1. Mg₄TiN₄ (space group #215), lattice parameters set to Mg₄ZrN₄ values: PBE (remark: without LO-TO splitting) highest-frequency Γ mode without LO–TO splitting 560 cm-1
2. Y₂CdS₄ thiospinel: PBEsol hole conductivity effective mass (directional harmonic mean) 0.485 m₀
3. Ga₂B₂N₃As (space group #187): LDA electron band mass 0.16 m₀
4. AuCuSn₂ (space group #164): PET-OMAD-S (machine-learned potential) formation enthalpy -0.1 eV atom⁻¹
5. YSc₃InN₅ (space group #8), (010) in-plane biaxial strain of -0.5%: PBEsol average volume per atom 12 Å³ per atom
6. ScBa₂NbO₆ (space group #123): MACE-MPA-0 (machine-learned potential) (remark: without LO-TO splitting) highest-frequency Γ mode without LO–TO splitting 717 cm-1
7. wurtzite InSb (space group P63mc), -2% biaxial strain in the (0001) plane: AM05 average volume per atom 34 Å³ per atom [lab value: unstrained InSb (F-43m): volume = 34.12 Å³/atom (diffraction)]
8. AlB₃N₄ (space group #12), +1% biaxial strain parallel to (001), zero out-of-plane strain: PBE0@PBE computed band gap Eg 4.7 eV
9. Na5LiS6 (space group Amm2), -0.75% biaxial strain in the (001) plane: PBE a 5.277 angstrom, cell parameter along the b axis 13.03 angstrom, unit-cell parameter c 7.612 angstrom, theoretical density 1.994 g/cm^3, average distance from each atom to its closest neighbor 2.499 angstrom, shortest Li–neighbor distance in the first coordination shell 2.744 angstrom
10. MgCd2Te3 (space group P3m1), +2.4% uniaxial strain along [11-20]: PBEsol mean ε_trans -0.841 %
11. Na₆ZnSn₂ (space group #12): PBEsol shortest Zn–neighbor distance in the first coordination shell 2.559 angstrom, distance from Zn to its farthest first-shell neighbor 2.559 angstrom
12. NbSi₃C₂Ge₂ (space group #156): rVV10 theoretical density 4.595 g/cm^3, average distance from each atom to its closest neighbor 2.157 angstrom, a 3.045 angstrom, unit-cell parameter c 15.60 angstrom, mean first-shell distance ⟨R⟩ for the Nb site 2.136 angstrom
13. CdCr3Ni8O16 (space group P-4m2): PBE+U net magnetic moment μ 0.7 Bohr magnetons per atom
14. Ba2ZrTiO6 (space group Fm-3m): PBEsol formation enthalpy -3.3 eV atom⁻¹
15. Pt₄SiPb₃ (space group #6): r2SCAN average volume per atom 21 Å³ per atom
16. SrPbHf₂O₆ (space group #123): MACE-MPA-0 (machine-learned potential) (remark: without LO-TO splitting) highest-frequency Γ mode without LO–TO splitting 769 cm-1
17. BaCaMgTeO₆ (space group #216): PBE average volume per atom 13 Å³ per atom
18. In3AlAs3Sb (space group Pmm2): HSE06 computed Eg^dir 0.804 eV
19. InAl₂As₃ (space group #156): SevenNet-l3i5 (machine-learned potential) (remark: without LO-TO splitting) highest-frequency Γ mode without LO–TO splitting 340 cm-1
20. Pb6SeS5 (space group C2/m), +1.5% biaxial strain in the (010) plane, other dimensions held: PBE (remark: doubtful) hole conductivity effective mass (directional harmonic mean) 0.161 m₀
21. cubic NaTaO₃, uniaxial strain ∥ [001]: +1.5%: PBE average volume per atom 13 Å³ per atom [lab value: unstrained NaTaO3 (Pm-3m): volume = 12.15 Å³/atom (diffraction)]
22. rocksalt CaS, (111) in-plane biaxial strain of +2.4%: PET-OMat-S (machine-learned potential) softest optical mode frequency at q = 0 (negative if unstable) 197.9 cm-1
23. AuBSi (space group #194): PBEsol (remark: doubtful) unit-cell parameter c 7.941 angstrom
24. SbGa₃P₄ (space group #160): PBE+D3(BJ) average volume per atom 23 Å³ per atom
25. RuO2 (space group Pa-3), at 6 GPa: PBEsol+SOC D(E) averaged from about 0.4 eV below to about 0.4 eV above EF 0.528 states/eV per atom
26. BaPbO₂S (space group #123), under 1.5 GPa pressure: PET-OMat-S (machine-learned potential) average volume per atom 20 Å³ per atom
27. Heusler MnPd₂Sb: PBE+D2 net magnetic moment μ 1.1 Bohr magnetons per atom [lab value: saturation moment per atom = 1.1 μB (powder)]
28. InGaAsSb (space group Pmm2), +2.4% uniaxial strain along [100], other dimensions held: LDA E(ε) − E(0) 4.778 meV atom⁻¹, stress along the uniaxial loading direction (positive for tension) 2.199 GPa
29. ScTaSe₂Te₂ (space group #187), lattice parameters set to ScVSe₂Te₂ values: PBE+D3(BJ) average distance from each atom to its closest neighbor 2.714 angstrom, average distance from the Ta site to its 6 nearest neighbors 2.789 angstrom
30. Pb2HfTiO6 (space group R3m): PBE softest optical mode frequency at q = 0 (negative if unstable) -43.21 cm-1, average electronic part of the relative permittivity 6.680, directionally averaged long-wavelength refractive index 2.584, linear birefringence (e-ray index minus o-ray index) -0.088
31. InGa3Te4 (space group P3m1), +1% uniaxial strain along [1-100]: PBE+D3(BJ) average volume per atom 31 Å³ per atom
32. Ga7P4As3 (space group R3), +0.5% biaxial strain in the (0001) plane: PBEsol (0001) out-of-plane strain -0.231 %